{"formula": "NiPbC₂O₆", "sg": "R3̄m", "case": "at 5 gigapascals", "xc": "M05-2X", "net spin moment [Bohr magnetons per atom]": 0.20}
{"formula": "phosphorus", "sg": "Pa3̄", "case": "at 6 gigapascals", "measured": "P (black phosphorus (orthorhombic), Cmce) at ambient pressure: band gap = 0.33 eV (4.4 K, scanning tunneling spectroscopy)", "xc": "HSE06+D3(BJ)", "computed energy band gap [eV]": 0.00}
{"formula": "RhMnZr₂", "sg": "Immm", "xc": "r2SCAN", "computed energy band gap [eV]": 0.00}
{"formula": "ScSF", "sg": "P6₃/mmc", "xc": "MS1", "computed energy band gap [eV]": 2.05}
{"formula": "Al₇Ta₆", "sg": "R3̄m", "xc": "optPBE-vdW", "mean atomic volume [Å³ per atom]": 16.4}
{"formula": "BiLiBa", "sg": "P6₃/mmc", "xc": "WC", "mean atomic volume [Å³ per atom]": 32.3}
{"formula": "AuCu3-type UPb3", "sg": "Pm-3m", "measured": "density = 12.98 g/cm³ (AuCu3 type, calculated from X-ray lattice constant), a = 4.792 Å", "xc": "PBEsol", "crystallographic density D_x [g cm⁻³]": 13.42, "average nearest-neighbour interatomic distance [Å]": 3.350, "a [Å]": 4.738, "mean Pb-site bond distance (CN = 12) [Å]": 3.350}
{"formula": "C15 ZrCo2", "sg": "Fd-3m", "xc": "LDA", "remark": "without LO-TO splitting", "maximum zone-center phonon frequency (no LO-TO splitting) [cm^-1]": 326}
{"formula": "Pt₂SrBaO₆", "sg": "P3m1", "xc": "PBEsol", "ΔH_f [eV per atom]": -1.56}
{"formula": "CdHf₄C₂As", "sg": "P6̄m2", "xc": "r2SCAN", "mean atomic volume [Å³ per atom]": 16.7}
{"formula": "Re₃Ir", "sg": "Pm3̄m", "xc": "PBEsol", "longitudinal acoustic velocity (polycrystalline average) [km/s]": 5.680, "v_t (polycrystal) [km/s]": 3.230, "Debye temperature (elastic) [K]": 439.7}
{"formula": "SrSi2-type barium disilicide", "case": "+2.4% biaxial (001) strain at constant perpendicular cell length", "measured": "unstrained BaSi2 (orthorhombic, BaSi2 type, Pnma): band gap = 1.3 eV (300 K, indirect; one of two listed values)", "xc": "SG4", "computed energy band gap [eV]": 0.00}
{"formula": "SrZrSb", "sg": "I4/mmm", "xc": "SevenNet-l3i5 (machine-learned potential)", "lowest optical-branch frequency at the BZ center (negative for an imaginary mode) [cm^-1]": 58.79}
{"formula": "C₄H₂₀B₄I₂N₂O₆", "sg": "P1̄", "case": "at 3 gigapascals", "xc": "HISS+SOC", "remark": "doubtful", "direction-averaged hole mass m_h (harmonic mean) [m0]": 8.309}
{"formula": "n-decane (C₁₀H₂₂)", "case": "at 0.5 gigapascals", "xc": "CAM-B3LYP", "computed minimum direct energy gap [eV]": 11.48}
{"formula": "Al₄NiAgRu₂", "sg": "P4mm", "xc": "LDA", "electronic density of states near the Fermi level (within about 0.2 eV) [states/eV per atom]": 0.494}